Calculated properties

Compound	Symmetry	System	Functional	Remark	Result	expt.
Al4TeSe2S	-	2D sheet, ε_biax = +3% in plane	DFT-LDA	doubtful	ionization potential 5.88 eV	-
intermetallic IrAgCuAl9	P4mm	under biaxial strain of +2.25% in the (001) plane, other dimensions fixed	PBEsol+SOC	-	electronic density of states near the Fermi level (within about 0.4 eV) 0.356 states/eV per atom	-
SrBiO2I	Cmcm	(010)-plane biaxial strain: +0.5%	DFT (PBEsol)	-	frequency of the lowest Γ-point optical mode (negative values denote imaginary frequencies) 53.95 cm-1; average ε∞ 5.065; long-wavelength index of refraction (isotropic average) 2.251	-
chromium cobalt nickel boride CrCoNi2B4	Pm	under biaxial strain of +1.5% in the (001) plane, other dimensions fixed	DFT (PBE)	-	electronic density of states near the Fermi level (within about 0.2 eV) 0.505 states/eV per atom; energy difference ΔE with respect to the unstrained lattice 6.782 meV/atom; half-trace of the in-plane stress tensor (compression negative) 8.825 GPa	-
ordered Zr0.25Ti0.75Si	Pmm2	at 15 GPa	DFT (PBE)	-	maximum first-shell bond length around silicon 2.822 Å; relative volume change -11.14 %	-
SnGeSi4	Imm2	-	PET-OMat-S (machine-learned potential)	-	cell volume per atom 23.2 A^3/atom	-
Ga2Al2SbAs3	P-4m2	-	DFT (PBEsol)	-	elastic stiffness coefficient c13 47.73 GPa; elastic stiffness coefficient c33 100.1 GPa; elastic stiffness coefficient c44 46.33 GPa; Poisson's ratio (Voigt–Reuss–Hill average) 0.260; theoretical Vickers hardness (Hv, empirical model) 5.611 GPa; aggregate compressional wave velocity VP 4.988 km s⁻¹	-
barium zirconium titanium oxide Ba2ZrTiO6	P4/mmm	uniaxially strained by +2% along [001], zero transverse strain	DFT (PBEsol)	-	electron effective mass m* 0.61 m0	-
ordered In0.5Al0.5N	R3m	[0001] axis strained uniaxially by +0.8%	revTPSS	doubtful: the gap is so narrow that the bands may be inverted	reciprocal of the direction-averaged inverse hole effective mass 0.206 m0	-
YScInN3	Imm2	-	TASK	-	computed smallest direct gap 2.440 eV	-
Mo3W5N8	C2/m	+2.4% uniaxial strain along [001], other dimensions held	TPSS	-	electronic density of states near the Fermi level (within about 0.4 eV) 0.466 states/eV per atom; energy difference ΔE with respect to the unstrained lattice 14.34 meV/atom; uniaxial stress (tension positive) 19.06 GPa	-
intermetallic PrMnGa3	P4/mmm	-	DFT (PBE)	-	heat of formation -0.38 eV/atom	-
barium niobium manganese oxide BaNbMn4O8	P4/m	-	PBE+U	-	largest local magnetic moment (spin contribution) 4.090 μ_B	-
RuCo2NiSi8	Cm	-	WC	-	electronic density of states near the Fermi level (within about 0.4 eV) 0.364 states/eV per atom	-
intermetallic SrGa2Sn2	Imm2	-	DFT (PBE)	-	heat of formation -0.28 eV/atom	-
ordered Ge0.5Si0.5O2	Cc	(100)-plane biaxial strain: +2%	DFT (PBEsol)	-	cell volume per atom 15.6 A^3/atom	-
intermetallic ScSn2	Fd-3m	-	DFT (PBEsol)	-	cell volume per atom 25.2 A^3/atom	-
lithium iridate	C2/m	[001] axis strained uniaxially by +2%	vdW-DF-cx	-	cell volume per atom 13.0 A^3/atom	-
zinc tin sulfide ZnSnS2	P4mm	with the lattice vectors of CdSnS2	rev-vdW-DF2	-	computed bandgap energy 0.00 eV	-
ordered AlP0.5As0.5	F-43m	-	r2SCAN meta-GGA	-	electron effective mass m* 0.32 m0	-
tin germanide SnGe2	I4/mmm	-	DFT (PBEsol)	-	cell volume per atom 20.8 A^3/atom	-
hexagonal close-packed thulium	-	-	CHGNet 0.3.0 (machine-learned potential)	-	cell volume per atom 30.1 A^3/atom	volume = 30.10 Å³/atom (diffraction)
BaTiO3	Pm	+1.5% biaxial strain in the (001) plane, other dimensions held	rigid-ion Morse (force field)	doubtful	energy difference ΔE with respect to the unstrained lattice 6.127 meV/atom; half-trace of the in-plane stress tensor (compression negative) 4.895 GPa	-
TiVFe2	P4/mmm	+2% biaxial strain in the (001) plane	DFT (PBEsol)	doubtful	energy difference ΔE with respect to the unstrained lattice 9.369 meV/atom	-